## hcp yttrium (space group P6_3/mmc)
MACE-MPA-0 (machine-learned potential) results
remark: without LO-TO splitting
highest-frequency Γ mode without LO–TO splitting: 105 cm^-1

## rhombohedral ZnCdSe2 (space group R3m), (0001)-plane biaxial strain: +1%
DFT-LDA results
remark: without LO-TO splitting
highest-frequency Γ mode without LO–TO splitting: 218 cm^-1

## ZnGeN2 (space group R3m), at 5 GPa
DFT (PBEsol) results
remark: without LO-TO splitting
highest-frequency Γ mode without LO–TO splitting: 790 cm^-1
experimental value: ZnGeN2 (Pna21) at ambient pressure: highest zone-centre phonon 785.9 cm⁻¹ (single crystal, polarized micro-Raman)

## rhombohedral BiAgO2 (space group R-3m)
DFT (PBE) results
remark: without LO-TO splitting
highest-frequency Γ mode without LO–TO splitting: 358 cm^-1

## Zr2GeSiO8 (space group Cmm2)
DFT (PBEsol) results
remark: without LO-TO splitting
highest-frequency Γ mode without LO–TO splitting: 824 cm^-1

## tetragonal Ni4CoSi10 (space group I4/mmm)
PET-OMat-S (machine-learned potential) results
remark: without LO-TO splitting
highest-frequency Γ mode without LO–TO splitting: 394 cm^-1

## trigonal yttrium oxyselenide (Y2O2Se) (space group P-3m1), +2% [0001] uniaxial strain, lateral dimensions fixed
DFT (PBE) results
remark: without LO-TO splitting
highest-frequency Γ mode without LO–TO splitting: 435 cm^-1

## ZnO (space group F-43m), -1.5% biaxial strain in the (111) plane
PET-OMat-S (machine-learned potential) results
remark: without LO-TO splitting
highest-frequency Γ mode without LO–TO splitting: 378 cm^-1
experimental value: unstrained ZnO (P63mc): highest zone-centre phonon 551.7 cm⁻¹ (single crystal, 10 K, inelastic neutron scattering)

## hexagonal SnGe3 (space group P6_3mc), (0001)-plane biaxial strain: -1%
GFN1-xTB (tight binding) results
remark: without LO-TO splitting
highest-frequency Γ mode without LO–TO splitting: 238 cm^-1

## rhombohedral HgMgSeTe (space group R3m)
DFT (PBE) results
remark: without LO-TO splitting
highest-frequency Γ mode without LO–TO splitting: 231 cm^-1

## SnSe, sheet
DFT-LDA results
remark: without LO-TO splitting
highest-frequency Γ mode without LO–TO splitting: 240 cm^-1

## YGaO3 (space group R32), on the lattice of YAlO3
SevenNet-l3i5+D3(BJ) (machine-learned potential) results
remark: without LO-TO splitting
highest-frequency Γ mode without LO–TO splitting: 688 cm^-1

## tetragonal HZO (HfZrO4) (space group P-4m2), +1.5% biaxial strain parallel to (001), zero out-of-plane strain
DFT (PBEsol) results
remark: without LO-TO splitting
highest-frequency Γ mode without LO–TO splitting: 635 cm^-1

## SnTi2O6 (space group C222), on the lattice of GeTi2O6
DFT (PBE) results
remark: without LO-TO splitting
highest-frequency Γ mode without LO–TO splitting: 1020 cm^-1

## Mg6SSe5 (space group R3)
SevenNet-l3i5 (machine-learned potential) results
remark: without LO-TO splitting
highest-frequency Γ mode without LO–TO splitting: 304 cm^-1

## O3-sodium cobalt oxide, +1% axial strain in the [1-100] direction
DFT (PBEsol) results
remark: without LO-TO splitting
highest-frequency Γ mode without LO–TO splitting: 573 cm^-1
experimental value: unstrained NaCoO2 (R-3m): highest zone-centre phonon 586 cm⁻¹ (powder, Raman scattering)

## trigonal TaSi3C4 (space group P3m1)
GFN1-xTB (tight binding) results
remark: without LO-TO splitting
highest-frequency Γ mode without LO–TO splitting: 807 cm^-1

## half-Heusler BiCuMg (space group F-43m), (110)-plane biaxial strain: +1.5%
PET-OMAD-S (machine-learned potential) results
remark: without LO-TO splitting
highest-frequency Γ mode without LO–TO splitting: 191 cm^-1

## α-titanium
MEAM (force field) results
remark: without LO-TO splitting
highest-frequency Γ mode without LO–TO splitting: 257 cm^-1

## orthorhombic perovskite potassium niobium oxide, +2% axial strain in the [100] direction
DFT (PBE) results
remark: without LO-TO splitting
highest-frequency Γ mode without LO–TO splitting: 582 cm^-1
experimental value: unstrained KNbO3 (orthorhombic perovskite, Amm2): highest zone-centre phonon 600 cm⁻¹ (ceramic, 300 K, Raman)

## trigonal Ag4In2Cl5Br (space group P3m1)
PET-OMAD-S (machine-learned potential) results
remark: without LO-TO splitting
highest-frequency Γ mode without LO–TO splitting: 206 cm^-1

## tetragonal AlScN2 (space group P4/mmm), -1% axial strain in the [100] direction
RPBE results
remark: without LO-TO splitting
highest-frequency Γ mode without LO–TO splitting: 600 cm^-1

## trigonal Mg2PbSe3 (space group P-3m1)
RPBE results
remark: without LO-TO splitting
highest-frequency Γ mode without LO–TO splitting: 295 cm^-1

## 4H-silicon carbide, pressurized to 3 GPa
DFT (PBEsol) results
remark: without LO-TO splitting
highest-frequency Γ mode without LO–TO splitting: 923 cm^-1
experimental value: SiC (3-layer polytype, F-43m) at ambient pressure: highest zone-centre phonon 795 cm⁻¹ (Raman)

## orthorhombic Zn2NiPd (space group Pmmm)
DFT (PBE) results
remark: without LO-TO splitting
highest-frequency Γ mode without LO–TO splitting: 220 cm^-1

## tetragonal InScYN3 (space group I4mm)
PET-OMAD-S (machine-learned potential) results
remark: without LO-TO splitting
highest-frequency Γ mode without LO–TO splitting: 583 cm^-1

## alpha-gallium(III) nitride, +3% biaxial strain parallel to (11-20), zero out-of-plane strain
DFT (PBEsol) results
remark: without LO-TO splitting
highest-frequency Γ mode without LO–TO splitting: 623 cm^-1
experimental value: unstrained GaN (P63mc): highest zone-centre phonon 692 cm⁻¹ (300 K, inelastic x-ray scattering)

## monoclinic Ge2Sc2S2Te3 (space group Cm)
PET-OMat-S (machine-learned potential) results
remark: without LO-TO splitting
highest-frequency Γ mode without LO–TO splitting: 264 cm^-1

## orthorhombic TiHfPb2O6 (space group Pmm2)
MACE-MPA-0 (machine-learned potential) results
remark: without LO-TO splitting
highest-frequency Γ mode without LO–TO splitting: 690 cm^-1

## tetragonal SiTeH2 (space group P4/mmm)
DFT (PBE) results
remark: without LO-TO splitting
highest-frequency Γ mode without LO–TO splitting: 1194 cm^-1

## zinc-blende gallium antimonide (space group F-43m), -1.5% axial strain in the [111] direction
DFT-LDA results
remark: without LO-TO splitting
highest-frequency Γ mode without LO–TO splitting: 233 cm^-1
experimental value: unstrained GaSb (zinc blende, F-43m): highest zone-centre phonon 225.6 cm⁻¹ (Raman scattering)

## trigonal CdHgSe2 (space group P3m1), +4.5% shear deformation between [1-100] and [0001]
Stillinger-Weber (force field) results
remark: without LO-TO splitting
highest-frequency Γ mode without LO–TO splitting: 250 cm^-1